We ran PET-MAD-S 1.6 (machine-learned potential) on SrPS4 (P-1) and found that its volume per atom is 25.4 A^3/atom.
We ran GGA-PBEsol on the (100) surface of orthorhombic LuFeO3 (Pnma) (11.0 Å film) (remark: doubtful) and found that its workfunction is 4.57 eV. Experimentally, LuFeO3 (hexagonal, P63cm) has a work function of 4.6 eV (film, (001) face, UPS).
When Fe2CoNi (R3m) is calculated with r²SCAN, the heat of formation is 0.03 eV per atom.
When orthorhombic CdP2 is calculated with r²SCAN, the calculated electronic band gap is 1.63 eV. In the lab, CdP2 (P43212) shows a band gap of 2.02 eV (single crystal, 293 K).
When CdLaPd2 (R-3m) is calculated with HLE17, the calculated electronic band gap is 0.00 eV.
We ran GGA-PBEsol on a nanosheet of ordered InTe0.5Se0.5 (remark: doubtful) and found that its E_vac − E_CBM is 4.48 eV.
When NaCaNi4In4 (P-1) is calculated with GGA-PBEsol, the heat of formation is -0.12 eV per atom.
When Ti5MnIr6 (Immm) is calculated with HSE, the N(E) within ~0.4 eV of EF is 0.329 states/eV per atom, the spin polarization around the Fermi energy is 5.40 % and the largest on-site spin moment is 4.100 μ_B.
When neutral antisite titanium on the zirconium sublattice (TiZr) in ordered Zr0.5Ti0.5Se2 (C2/m) (relative to the pure elements, supercell of 36 atoms) is calculated with DFT-LDA (remark: doubtful: it includes the strain energy of another functional's geometry), the energy of formation is 0.85 eV.
When neutral antisite gallium on the germanium sublattice (GaGe) in CaRh3GaGe (P-6m2) (relative to the pure elements, supercell of 36 atoms) is calculated with MACE-MPA-0 (machine-learned potential), the energy of formation is 0.17 eV.
When a sheet of RaGa2Br6 (R3) (1 layer) is calculated with HSE06+D3(BJ), the calculated electronic band gap is 4.46 eV.
We ran GGA-PBEsol on Ca3Cu7Zn2 (R-3m) and found that its N(E) within ~0.4 eV of EF is 0.464 states/eV per atom, its arithmetic mean of the Voigt and Reuss shear moduli is 29.61 GPa, its Hill Young's modulus EH is 79.42 GPa, its elastic tensor component C11 is 114.8 GPa, its elastic tensor component C12 is 66.51 GPa and its elastic tensor component C13 is 61.43 GPa.
When a (10-10)-oriented Mg3Y3Ir2Au surface (P-62m) (12.7 Å thick film) is calculated with GGA-PBEsol, the surface energy γ is 1.28 J/m2.
We ran GGA-PBEsol on a thin (110)-oriented layer of RhCu4Al5 (approximately 9 Å thick, {310} in cubic notation, with cobalt replacing the outermost copper) and found that its N(E) within ~0.2 eV of EF is 0.479 states/eV per atom and its spin polarization around the Fermi energy is -0.73 %.
When the (100) surface of Fe3Ir8 (C2/m) (4.1 Å film) is calculated with GGA-PBEsol, the calculated electronic band gap is 0.00 eV.
When Pd substituting for Pt in TaMoRu3Pt3 (P-6m2) (1 in 9) is calculated with TM (remark: doubtful: it includes the strain energy of another functional's geometry), the substitution energy is 0.50 eV.